DFT results

When Hf3Mn [P4/mmm] is calculated with DFT-PBE, the average volume per atom is 19.0 Å³/atom.
We ran SevenNet-l3i5 (machine-learned potential) on WMoO6 [No. 123] (at p = 5 GPa) and found that its average volume per atom is 14.0 Å³/atom.
We ran DFT-PBE on vacancy-ordered double perovskite cesium tellurium chloride (-2.4% strain applied along the [110] axis) and found that its average volume per atom is 34.3 Å³/atom. When unstrained Cs2TeCl6 (Fm-3m) is measured, the volume is 31.65 Å³/atom (diffraction).
We ran DFT-PBEsol on wurtz-stannite copper zinc silicon sulfide (-3.6% biaxial strain parallel to (001)) and found that its average volume per atom is 16.8 Å³/atom. Experimentally, unstrained Cu2ZnSiS4 (Pmn21) has a volume of 18.26 Å³/atom (296 K, diffraction).
We ran RPBE on hcp gold [No. 194] (initially HCP) and found that its average volume per atom is 18.7 Å³/atom. Experimentally, it has a volume of 17.77 Å³/atom (diffraction).
When CoPtFe [No. 107] is calculated with DFT-PBE, the average volume per atom is 13.0 Å³/atom.
When FeB-type titanium monosilicide [No. 62] is calculated with DFT-PBEsol, the average volume per atom is 14.5 Å³/atom.
We ran DFT-PBEsol on SnZnPF [No. 123] and found that its average volume per atom is 18.1 Å³/atom.
When cubic BaTiO3 [Pm-3m] is calculated with PET-MAD-S 1.6 (machine-learned potential), the average volume per atom is 12.7 Å³/atom. When it is measured, the volume is 12.86 Å³/atom (diffraction).
We ran PET-OMAD-S (machine-learned potential) on Ge3Si [P-6m2] (+1.5% uniaxial strain along [0001]) and found that its average volume per atom is 22.2 Å³/atom.
When W4MnFeB4 [No. 83] is calculated with DFT-PBEsol, the average volume per atom is 10.4 Å³/atom.
When GaAlNP [No. 156] (-2% biaxial strain parallel to (0001)) is calculated with DFT-PBEsol, the average volume per atom is 14.6 Å³/atom.
We ran BLYP on SrHf7 [No. 25] (+1.5% biaxial strain parallel to (001)) and found that its average volume per atom is 25.3 Å³/atom.
When AlBN2 [No. 156] is calculated with DFT-PBE, the average volume per atom is 8.3 Å³/atom.
When YSc2GaN4 [No. 139] (-1% biaxial strain parallel to (100)) is calculated with DFT-PBEsol, the average volume per atom is 11.5 Å³/atom.
We ran SevenNet-l3i5 (machine-learned potential) on β-copper(I) chloride and found that its average volume per atom is 19.7 Å³/atom. Measurements on it find a volume of 21.25 Å³/atom (diffraction).